Computed values

TaSiC2 [P3m1, trigonal] | PBEsol | volume per atom 12.2 Å³ per atom
Al4AsSb3 [I-42m], +1.2% biaxial strain in the (001) plane | PET-OMAD-S (machine-learned potential) | volume per atom 27.8 Å³ per atom
La4PdCuO8 [C2/m, monoclinic] | MACE-MPA-0 (machine-learned potential) | volume per atom 15.5 Å³ per atom
Ge2In2STe4 [R3m, rhombohedral] | vdW-DF-C09 | volume per atom 28.0 Å³ per atom
3C-SiC [F-43m, cubic], -3% biaxial strain in the (110) plane | PBEsol | volume per atom 9.8 Å³ per atom [lab value: unstrained SiC (F-43m): volume = 10.35 Å³/atom (diffraction)]
CoFe [R-3m, rhombohedral] | PBE | volume per atom 11.5 Å³ per atom [lab value: CoFe (Pm-3m): volume = 11.66 Å³/atom (diffraction)]
CsRbAgInCl6 [F-43m, cubic] | PBEsol | volume per atom 27.7 Å³ per atom
CoPt2NiSi4 [Pm, monoclinic] | r2SCAN | volume per atom 13.4 Å³ per atom
AlB5N5As [Cm, monoclinic] | PET-OMat-S+D3(BJ) (machine-learned potential) | volume per atom 12.5 Å³ per atom
zincblende SiSn | PBEsol | volume per atom 26.9 Å³ per atom
BaSrTi2O6 [Amm2, orthorhombic], -0.5% uniaxial strain along [100] | PBEsol | volume per atom 12.3 Å³ per atom
tetragonal BaTiO3 [P4mm], +1% biaxial strain in the (100) plane | r²SCAN+SOC | volume per atom 13.1 Å³ per atom [lab value: unstrained BaTiO3 (P4mm): volume = 12.86 Å³/atom (diffraction)]
Sc2AlB3N6 [P3m1, trigonal] | r²SCAN+D3(BJ) | volume per atom 10.6 Å³ per atom
α-LiAlO2, -0.5% uniaxial strain along [0001] | r2SCAN | volume per atom 8.0 Å³ per atom [lab value: unstrained LiAlO2 (P41212): volume = 10.43 Å³/atom (345 K, diffraction)]
TaMnFe4 [P6_3mc, hexagonal] | PBEsol | volume per atom 11.8 Å³ per atom
PtGe [F-43m] | PBE | volume per atom 22.3 Å³ per atom [lab value: PtGe (Pnma): volume = 16.14 Å³/atom (diffraction)]
Ba2Ni5Ge4 [C2/m, monoclinic], -0.8% biaxial strain in the (010) plane | PBEsol | volume per atom 18.3 Å³ per atom
AuAg [R-3m, rhombohedral] | MS2 | volume per atom 16.9 Å³ per atom
SiGe [Pmma, orthorhombic], -2% biaxial strain in the (010) plane | rSCAN | volume per atom 20.8 Å³ per atom
GaAlN2 [P2/m, monoclinic] | MACE-MPA-0 (machine-learned potential) | volume per atom 9.1 Å³ per atom
Pb2HfZrO6 [P4/mmm, tetragonal] | PBEsol | volume per atom 14.0 Å³ per atom
Al3P2As [P3m1, trigonal] | PET-OMAD-S (machine-learned potential) | volume per atom 21.2 Å³ per atom
Ti8CN7 [Cmmm], +1% biaxial strain in the (001) plane | GFN1-xTB (tight binding) | volume per atom 9.4 Å³ per atom
hexagonal Rb3Sb [P63/mmc], -2.4% biaxial strain in the (0001) plane | PBEsol | volume per atom 45.7 Å³ per atom